Calculated properties

Crystal, Symmetry, Functional, Calculated band gap [eV], experiment
SnBr2, Pnma, HSE, 3.11, "band gap = 3.4 eV (powder, 300 K, diffuse reflectance)"